First-principles data

- barium chromate (BaCrO4) [Pnma], on the r2SCAN structure: RPA bulk modulus B_0 55 GPa [observed: bulk modulus = 53 GPa (high-pressure X-ray diffraction in methanol-ethanol)]
- scheelite-type lead tungstate: r2SCAN bulk modulus B_0 75 GPa [observed: bulk modulus = 66 GPa (powder, equation of state fitted to measured pressure-volume data)]
- inverse spinel cobalt ferrite [Imma]: HSE06 bulk modulus B_0 195 GPa [observed: CoFe2O4 (inverse spinel, Fd-3m): bulk modulus = 179.4 GPa (298 K, reciprocal of compressibility)]
- chalcopyrite copper gallium telluride: vdW-DF3-opt2 bulk modulus B_0 51 GPa [observed: bulk modulus = 51.5 GPa (from speeds of sound)]